DFT results

formula  symmetry  case  functional  theoretical smallest direct gap [eV]  expt.
Ca1 F6 Sr2  Immm, No. 71  (001) biaxial strain, ε = +2.4%  PBE  7.046  -
B2 Hg1 O6 Pb2  R-3m, No. 166  -  r2SCAN  2.160  -
F3 P3 Pt1 Ta2  Cm, No. 8  -  HSEsol  0.928  -
HfTiO4 (hafnium titanate)  I-4m2, No. 119  15 GPa  GW (G0W0@PBE)  4.366  -
CsSbF6 (cesium hexafluoroantimonate)  R-3, No. 148  -  HSE06@PBE  7.878  -
InGa3N4  Pm  -  HSE06@PBE  2.134  InGa3N4 (alloy, P63mc): band gap = 2.55 eV (film, 105 nm, 295 K, optical transmission)
Al1 Ga3 In4 N8  Pm, No. 6  [001]–[010] shear strain: +4.5%  PBE0@PBE  2.013  -
SnO2 (tin dioxide)  P3_121, No. 152  -  LDA  1.220  SnO2 (tetragonal, P42/mnm): band gap = 3.6 eV